Calculated properties

Cu2Si (space group Fm-3m) by r2SCAN-L → cell volume per atom 14.0 Å³/atom
Bi2S3 (space group R-3c) by PET-OMAD-S (machine-learned potential) → cell volume per atom 27.0 Å³/atom; vs experimental value: Bi2S3 (Pnma): volume 25.35 Å³/atom (diffraction)
rock-salt TiN (space group Fm-3m), +1.5% biaxial strain in the (001) plane, other dimensions held by GFN1-xTB (tight binding) → strain energy Es 7.674 meV per atom, ⟨σ∥⟩ (tension positive) 7.445 GPa
TaW2 (space group Cmme) by r²SCAN → electron-phonon coupling constant λ 0.300, electronic mean free path at T = 300 K 13.88 nm
NaLiHfF6 (space group P312) by PET-MAD-S 1.6 (machine-learned potential) (remark: without LO-TO splitting) → top zone-centre optical mode 581 cm⁻¹
Al6PAs4Sb (space group Pmm2) by GGA-PBEsol (remark: without LO-TO splitting) → top zone-centre optical mode 416 cm⁻¹
LuSbO4 (space group C2/c) by BEEF-vdW → me* 0.34 m0
Sr2Cu (space group Fm-3m) by GGA-PBEsol → bulk modulus K 20 GPa
Hf3TaPd2 (space group P4mm), on the lattice of Hf3ZrPd2 by r²SCAN → ρλ along the c-axis 33.53 10⁻¹⁶ Ω m²
ordered In0.5Al0.5P (space group I-42d), -3% (001) biaxial strain by GFN1-xTB (tight binding) → lowest optical phonon frequency at Γ (imaginary shown as negative) 65.28 cm⁻¹
Sc3Zn2Cd (space group P4/mmm) by r2SCAN+SOC → cell volume per atom 19.6 Å³/atom
LiInP (space group P-3m1) by GGA-PBEsol → me* 0.34 m0
Li2LaAlO4 (space group I-42m) by GAM → formation enthalpy -2.37 eV atom⁻¹
TiSe (space group P63/mmc), uniaxial strain ∥ [0001]: -0.5% by GGA-PBEsol → mean transverse normal strain 0.182 %
LaPb2 (space group I41/amd) by GAM (remark: without LO-TO splitting) → top zone-centre optical mode 114 cm⁻¹
Rb2CaCl2I2 (space group I4/mmm), -1% (001) biaxial strain by r²SCAN → lowest optical phonon frequency at Γ (imaginary shown as negative) 33.41 cm⁻¹, average high-frequency dielectric constant 2.812, polarization-averaged long-wavelength refractive index 1.677, optical anisotropy Δn (ne − no) 0.033
SnSi5 (space group C2/m) by ωB97X → calculated smallest direct gap 5.630 eV
WRu3 (space group P63/mmc) by GGA-PBEsol → electron-phonon resistivity at 300 K 23.3 micro-ohm cm
B2CSe (space group I-42d) by HLE16 → mh* (harmonic average over directions) 0.364 m0
BaSrSe2O6 (space group R-3), uniaxial [1-100] strain of +1.5%, laterally clamped by HSE → calculated band gap 5.66 eV
Al2Ga2N2AsSb (space group Pmm2) by r²SCAN (remark: doubtful: the cell and its end members may not have kept one structure) → mixing energy relative to Al4N2AsSb and Ga4N2AsSb in the Pmm2 structure -55.60 meV per atom
Rb2HfFBr5 (space group I4mm) by DD-RSH-CAM → calculated band gap 6.17 eV
AgSn2Sb3 (space group Cc) by GGA-PBEsol → Sb-site bond length averaged over the 4 nearest neighbours 2.795 Å
BaRhGeSi2 (space group I4mm) by r2SCAN+SOC → cell volume per atom 20.0 Å³/atom
AlB2N3 (space group P63mc), -0.5% (0001) biaxial strain by r²SCAN → lowest optical phonon frequency at Γ (imaginary shown as negative) 128.9 cm⁻¹, κl,avg (300 K) 101.4 W/m-K, basal-plane (⊥ c) lattice thermal conductivity at T = 300 K 119.0 W/m-K, c-axis phonon thermal conductivity κph at T = 300 K 66.29 W/m-K, isotropic average of the lattice thermal conductivity tensor at 300 K in the absence of isotopic disorder 108.0 W/m-K
Sn3Pt2S8Se2 (space group P3m1) by r2SCAN+D3(BJ) → lowest optical phonon frequency at Γ (imaginary shown as negative) 14.34 cm⁻¹
BaSrCa3Te5 (space group Cm) by PET-OMAD-S+D3(BJ) (machine-learned potential) → cell volume per atom 32.5 Å³/atom
Hg3Zn2Se5 (space group R3m) by GGA-PBEsol → C44 16.08 GPa, Poisson's ratio (Voigt–Reuss–Hill average) 0.355, aggregate compressional wave velocity VP 3.316 km s⁻¹, speed of sound (shear waves, polycrystal) 1.574 km s⁻¹, Debye characteristic temperature from elastic data 177.6 K
NaAgCdPbO4 (space group I-4) by GGA-PBEsol → density of states N(E) averaged over approximately EF ± 0.2 eV 0.388 states/eV per atom
Zr6Al2GaC3 (space group C2/m) by GGA-PBEsol → density of states N(E) averaged over approximately EF ± 0.4 eV 0.416 states/eV per atom
W3NbC4 (space group P-6m2) by PET-OMat-S (machine-learned potential) (remark: without LO-TO splitting) → top zone-centre optical mode 739 cm⁻¹
Zr3S4Te2 (space group P-3m1) by HSE → density of states N(E) averaged over approximately EF ± 0.2 eV 0.124 states/eV per atom